| formula | symmetry | case | theory | remark | result | measured |
|---|---|---|---|---|---|---|
| ZrTaGe2 | #47 | - | DFT-PBE | - | cell volume per atom 18.1 Å3/atom | - |
| HfTiBr8 | #3 | - | DFT-r2SCAN | - | theoretical minimum direct band gap 2.082 eV | - |
| LaYO3 | P-3m1 | - | AM05 | - | theoretical minimum direct band gap 3.922 eV | - |
| YZn5 | #191 | cell parameters taken from YNi5 | DFT-PBEsol | - | mean nearest-neighbor separation 2.458 angstrom; mean first-shell distance ⟨R⟩ for the Zn site 2.397 angstrom | - |
| ReSSe | #160 | - | optB88-vdW | - | mean density of states in a window of roughly ±0.2 eV centred on EF 0.718 states/eV per atom; average band velocity magnitude at EF 3.385 10⁵ m/s | - |
| TiRh2CuAl8 | Cmmm | +3% uniaxial strain along [001] | DFT-PBE | - | longest Rh–neighbour distance in the first coordination sphere 2.710 angstrom; mean strain normal to the load axis -0.323 % | - |
| In2AlSb3 | #119 | - | DFT-PBEsol | - | density ρ 5.282 g/cc; mean nearest-neighbor separation 2.746 angstrom; cell length a 4.519 angstrom; c-axis lattice parameter 19.15 angstrom; average distance from the Sb site to its 4 nearest neighbors 2.767 angstrom | - |
| CdZn3Te4 | #156 | biaxially strained by -1.2% in the (0001) plane | DFT-PBEsol | doubtful | static k value 11.2 | - |
| Mg2Cd2Se3Te | #8 | (001) plane strained biaxially by +2.4%, remaining dimensions unchanged | DFT-PBE | - | energy difference ΔE with respect to the unstrained lattice 9.478 meV per atom; direction-averaged in-plane stress σip (positive for tension) 2.053 GPa | - |
| NaLaSn2O6 | #121 | - | SevenNet-0 (machine-learned potential) | - | lowest optical-branch frequency at the BZ center (negative for an imaginary mode) -142.3 1/cm | - |
| Nb2CN | R-3m | -1% biaxial strain in the (10-10) plane | DFT-PBEsol | - | cell volume per atom 10.7 Å3/atom | - |
| ScVZn2 | P4/mmm | spins alternating (100) planes | DFT-PBEsol | - | c-axis lattice parameter 5.818 angstrom; density ρ 6.107 g/cc; mean nearest-neighbor separation 2.675 angstrom | - |
| ZnGaS2Cl | #10 | under 1.5 GPa | PET-OMAD-S (machine-learned potential) | - | cell volume per atom 19.1 Å3/atom | - |
| wurtzite LiCl | - | - | DFT-PBE | - | theoretical energy gap 5.78 eV | LiCl (rock salt, Fm-3m): band gap = 9.4 eV (mostly low-temperature values) |
| ScBi2GaO6 | #146 | -1% strain applied along the [0001] axis | MACE-MPA-0 (machine-learned potential) | - | cell volume per atom 13.4 Å3/atom | - |
| HgZnSeTe | #156 | - | WC | - | K0 52 GPa | - |
| NbSeTe | #187 | - | PBE+D3(BJ) | - | mean density of states in a window of roughly ±0.2 eV centred on EF 1.081 states/eV per atom | - |
| rocksalt CsF | #225 | biaxially strained by +3% in the (001) plane | PET-MAD-S 1.6 (machine-learned potential) | - | cell volume per atom 28.5 Å3/atom | unstrained CsF (Fm-3m): volume = 27.11 Å³/atom (diffraction) |
| LaYCu2Sb4 | P4mm | -2.4% biaxial strain in the (110) plane | SevenNet-l3i5 (machine-learned potential) | - | cell volume per atom 23.5 Å3/atom | - |
| B1 HfN | - | biaxially strained by +2.25% in the (001) plane | DFT-PBE | - | density ρ 13.11 g/cc; mean nearest-neighbor separation 2.255 angstrom; shortest center-to-vertex distance in the N coordination polyhedron 2.255 angstrom; longest N–neighbour distance in the first coordination sphere 2.325 angstrom; relative change in the (001) interplanar spacing -0.825 % | unstrained HfN (fcc, Fm-3m): density = 13.84 g/cm³ (theoretical density) |
| B2NP | #187 | - | PBE+D3(BJ) | - | c13 0.92 GPa; c33 32.60 GPa; c44 10.81 GPa | - |
| Hf2NbMo2C5 | I4/mmm | on the lattice of Ta2NbMo2C5 | DFT-r2SCAN | - | theoretical energy gap 0.00 eV | - |
| Pt3Zn3SnSb | #25 | biaxially strained by -0.75% in the (100) plane | DFT-PBE | - | cell volume per atom 17.4 Å3/atom | - |
| LaTaO4 | Cmc21 | +1.5% biaxial strain in the (001) plane | DFT-PBE | doubtful | hole eff. mass (directional harmonic avg.) 2.323 m₀ | - |
| Sc4YAlN6 | #12 | - | DFT-PBE | - | K0 189 GPa | - |
| Ti3MoSi3Ge | #6 | -2% strain applied along the [100] axis | DFT (LDA) | - | mean density of states in a window of roughly ±0.2 eV centred on EF 0.588 states/eV per atom | - |
| TiFe15Al4 | #123 | - | DFT-PBE | - | cell length a 3.601 angstrom; c-axis lattice parameter 18.82 angstrom | - |
| orthorhombic ZnSiN2 | - | -2% strain applied along the [001] axis | DFT-HSE06 | - | theoretical minimum direct band gap 5.258 eV | - |
| SnSiGe2 | #115 | +3.6% strain applied along the [001] axis | PET-MAD-S 1.6 (machine-learned potential) | - | lowest optical-branch frequency at the BZ center (negative for an imaginary mode) 49.15 1/cm | - |
| CaLaRu2O6 | #225 | - | DFT-r2SCAN | - | mean density of states in a window of roughly ±0.2 eV centred on EF 0.375 states/eV per atom; spin polarization near the Fermi level -85.56 %; largest local magnetic moment (spin contribution) 0.880 Bohr magnetons | - |
| Ru2AsS | Pmm2 | - | PBEsol+SOC | - | mean density of states in a window of roughly ±0.2 eV centred on EF 0.513 states/eV per atom; average band velocity magnitude at EF 3.571 10⁵ m/s | - |
| Li3Mn4CoO8 | C2/m | - | PBE+U | - | net magnetization 0.25 μB per atom | - |